Calculated properties

Crystal & Space group & Case & Functional & Calculated band gap [eV] & experimental value \\
\hline
KBe2BO3F2 & R32 & - & AM05 & 6.36 & optical gap = 9.7 eV (7 K, lowest) \\
In3GaSe4 & P3m1 & [0001] axis strained uniaxially by -1% & LDA & 0.17 & - \\